[r2SCAN+rVV10] BaCaPb in #129, (100)-oriented surface, 10.5 Å film (remark: doubtful: it includes the strain energy of another functional's geometry): surface formation energy = 0.7 J m⁻²
[TASK] Rb2LiInF6 in #225, V_In^{0} defect, 40-atom cell: computed width of the largest electronic gap close to EF = 8.253 eV, computed occupied-unoccupied gap = 0.000 eV
[r2SCAN+rVV10] Nb2NiGe2 in #12, (001)-oriented surface, 8.2 Å film: average DOS within approximately ±0.2 eV of the Fermi level = 0.486 states/eV per atom
[HSE06] SrCuSeF in P4/nmm, Sb substituting for Se, 1 in 8: computed width of the largest electronic gap close to EF = 1.658 eV, computed occupied-unoccupied gap = 0.000 eV, maximum local spin moment = 0.285 μ_B; vs experiment: SrCuSeF (P4/nmm): band gap 2.8 eV (film, UV-vis-NIR optical transmission)
[GGA-PBEsol] MgFe2P2O8 in #1: maximum local spin moment = 3.327 μ_B
[HSE06] Ag2B2SSe3 in C2: computed direct band gap = 2.655 eV
[MS0] NaAlP2Se6, sheet: E_vac − E_CBM = 3.6 eV
[GGA-PBEsol] Ag2TlAsS4 in #23 (remark: doubtful): relative permittivity εr (electronic contribution, averaged over directions) = 8.903, orientationally averaged refractive index in the long-wavelength limit = 2.984
[GGA-PBEsol] Fe2RhPd in P4/mmm, neutral Pd-on-Fe antisite, 32-atom cell, from the pure elements: defect formation enthalpy ΔHf = 0.1 eV
[LDA] FePt2, (10-10) film, about 13 Å thick: magnetic moment = 1.3 Bohr magnetons per atom
[HSE06] ordered Ga0.6Al0.4P in #44, (010)-oriented surface, 9.6 Å film: average nearest-neighbour interatomic distance = 2.343 Å, slab thickness between the outermost nuclei = 8.088 Å, minimum distance between any two atoms = 2.320 Å
[r2SCAN+SOC] In3GaN2As2 in Cmm2, neutral N vacancy, 32-atom cell, from the pure elements (remark: doubtful: it includes the strain energy of another functional's geometry): defect formation enthalpy ΔHf = 0.4 eV
[BEEF-vdW] SrSc4Zn5 in #123, (101)-oriented surface, 10.0 Å film: WF = 3.5 eV
[WC] TeO3 in #167, Pd_Te defect, 1 in 8: computed width of the largest electronic gap close to EF = 0.978 eV, computed occupied-unoccupied gap = 0.000 eV; vs experiment: undoped TeO3 (R-3c): band gap 3.1 eV (reanalysis of a published diffuse reflectance spectrum)
[TM] Co3Si in Pm-3m, neutral Co vacancy, 32-atom cell: average DOS within approximately ±0.4 eV of the Fermi level = 1.267 states/eV per atom, DOS spin polarization near EF = -63.55 %, total magnetization of the cell = 24.38 μ_B, maximum local spin moment = 1.327 μ_B
[HSE06] CsBi2F7 in #65, (100)-oriented surface, 3.6 Å film: E_vac − E_CBM = 2.4 eV